Na3FeSc2Ir2O9 (space group P-6m2) / DFT (r2SCAN) / gain of the lowest order found, collinear or not, over the try's own: 17.2 meV per magnetic atom / gain of a non-collinear order with the crystal held: 26.4 meV per magnetic atom / angle between the nearest spins that lie on no one line: 120 ° / gain of a non-collinear order over the lowest collinear one: 17.2 meV per magnetic atom / gain of a non-coplanar order over the lowest flat or collinear one: 0.0 meV per magnetic atom / lead of the lowest order, collinear or not, over parallel spins: 346 meV per magnetic atom
zircon-type DyVO$_4$ / hybrid DFT (HSE06) (remark: 4f levels left out) / calculated band gap: 4.5 eV; vs measured: band gap = 3.65 eV (powder, diffuse reflectance)
PdSiS$_3$ (space group Pbam) / rev-vdW-DF2 / volume: 21 Å³ per atom
BiV5O10 (space group P1) / r²SCAN+U / density: 5.67 g/cm³ / energy above competing phases: 9 meV/atom
SrV$_2$O$_4$Se$_2$ (space group C2/m) / DFT (r2SCAN) / volume: 18 Å³ per atom
MgGe$_2$As$_2$ (space group I4$_1$/amd) / r²SCAN+rVV10 / formation energy: -0.2 eV per atom
NiSc$_2$SbO$_6$ (space group R$\bar{3}$) / r²SCAN+U+rVV10 / density: 4.93 g/cm³ / energy above competing phases: 71 meV/atom
SrYPd$_2$Bi$_3$ (space group Pmm2) / DFT (r2SCAN) / volume: 27 Å³ per atom
Au2ZrOSe4 (space group Pm) / r²SCAN+rVV10 / formation energy: -0.9 eV per atom
V$_5$B$_6$ (space group Cmmm) / r²SCAN+DMFT at 600 K with a fixed double counting / magnetic ions' share of the states at the poorer edge of the gap by DMFT, taken as 0 if there is no gap or a wide band sets it: 0.00 %
Sr$_5$Fe$_3$F$_{19}$ (space group Cc) / r²SCAN+U / largest altermagnetic splitting: 0.04 eV / mean altermagnetic splitting: 0.006 eV / lead of the best altermagnetic order over the best other: 0.0 meV per magnetic atom
Zr$_{21}$S$_8$ (space group I4/m) / DFT (r2SCAN) / density: 6.41 g/cm³ / cohesive energy: 5.89 eV/atom / states at Fermi level: 0.826 per eV per atom
SrCuS$_2$O$_6$ (space group P$\bar{1}$) / DFT (r2SCAN) / density: 3.83 g/cm³ / energy above competing phases: 24 meV/atom / cohesive energy: 4.69 eV/atom
Zn$_4$CoMnGe$_3$Te$_9$ (space group Cm) / hybrid DFT (HSE06) / largest atomic moment: 4.45 μB / magnetisation: 0.00 T / lead of parallel spins over the best other order: -42 meV per magnetic atom
Ti$_5$Co$_2$AuC$_5$ (space group Pmma) / DFT-PBEsol / density: 7.33 g/cm³ / energy above competing phases: 69 meV/atom / states at Fermi level: 0.42 per eV per atom
Sr2GeO4 (space group P21/c) / DFT (r2SCAN) / density: 4.96 g/cm³ / energy above competing phases: -51 meV/atom / cohesive energy: 5.44 eV/atom
BiOI (space group P3m1) / r²SCAN+rVV10 / magnetic moment: 0.0 μB per atom
C$_2$SO$_4$F$_4$ (space group P2$_1$/c) / r²SCAN+rVV10 / volume: 13 Å³ per atom; vs measured: volume = 13.80 Å³/atom (150 K, diffraction)
Ga2TaO5 (space group P-1) / DFT (r2SCAN) / volume: 12 Å³ per atom
In$_2$Mo$_2$O$_9$ (space group P2$_1$/m) / the learned potential PET-MAD, at its own relaxed structure and not DFT's / volume in a learned potential, at its own relaxed structure: 17.52 Å³ per atom / formation energy in a learned potential, at its own relaxed structures: -1.949 eV per atom / energy above rivals in a learned potential, at its own relaxed structures: 60 meV per atom
GaHfN2 (space group P-3m1) / DFT (r2SCAN) / magnetic moment: 0.0 μB per atom
TaN (space group P-62m) / DFT (r2SCAN) / shear modulus: 199.2 GPa / Young's modulus: 497 GPa; vs measured: Young's modulus = 575.65 GPa (ε, 293 K)
Ni$_2$InGaO$_5$ (space group Pbam) / r²SCAN+U / formation energy: -1.6 eV per atom
Na$_2$ZrTeO$_6$ (space group P2$_1$/c) / hybrid DFT (HSE06) / formation energy: -2.1 eV per atom